TASK predicts that RbLi2BrCl2 [Immm] (-1.6% uniaxial strain along [010]) has a theoretical band gap of 8.2 eV.
HSE06+D3(BJ) gives C10H9NO2 [P21] (under 2 GPa) a theoretical band gap of 3.7 eV.
M08-SO gives Mg2CdZnTe4 [I-42m] (-1% biaxial strain in the (001) plane) a theoretical band gap of 3.7 eV.
PBEsol gives InAuPdZr [F-43m] (biaxial ε∥ = -2%, (111) plane) a theoretical band gap of 0.0 eV.
r2SCAN predicts that SiCl3 [R-3] (under 0.5 GPa) has a theoretical band gap of 5.6 eV.
HSE06 predicts that Mg4CaBaP4 [Cmme] has a theoretical band gap of 1.2 eV.
LDA predicts that naphthalene (C10H8) (under 0.5 GPa) has a theoretical band gap of 3.0 eV. Measurements on C10H8 (P21/c) at ambient pressure find a band gap of 5.5 eV (upper end of the quoted range of measured gaps).
HSE06 predicts that TaZr4W5 [P4/mmm] has a theoretical band gap of 0.0 eV.
revPBE0 gives GeBi6Te10 [R-3m] a theoretical band gap of 1.6 eV.
evGW@r2SCAN gives Bi2SSe2 [C2/m] (at 0.5 GPa) a theoretical band gap of 1.5 eV.
HSE06+D3(BJ) predicts that VOH3 [Aem2] (remark: doubtful) has a theoretical band gap of 0.8 eV.
DSH+SOC gives LiBi4Nb3O14 [C2/c] (+4.5% shear strain between [001] and [010]) a theoretical band gap of 4.5 eV. Experimentally, unstrained LiBi4Nb3O14 (C2/c) has a band gap of 3.0 eV (UV-visible spectra).
HSE06 predicts that ZnTlI3 [C2/m] has a theoretical band gap of 3.7 eV.
HSE06+D3 gives As2S2Se [R3m] (biaxial ε∥ = -1%, (0001) plane) a theoretical band gap of 1.3 eV. When unstrained As2S2Se (amorphous) is measured, the optical gap is 1.79 eV (298 K, glass; edge at 15% transmission, 0.178 cm thick (absorption about 8 cm-1), optical transmission).
PBEsol+DMFT predicts that VTe5 [Cmcm] has a theoretical band gap of 0.0 eV.
r2SCAN gives In2GaP2As [Immm] (at 10 GPa) a theoretical band gap of 0.0 eV.